First-principles data

1. CsNa<sub>3</sub>Cl<sub>4</sub> [Pm-3m]: HSE06@PBE calculated band gap E<sub>g</sub> 4.89 eV
2. half-Heusler ScNiSb, uniaxial strain ε = +2.4% along [001]: PBEsol calculated band gap E<sub>g</sub> 0.19 eV [experiment: unstrained ScNiSb (F-43m): band gap 0.38 eV (Arrhenius fit of resistivity)]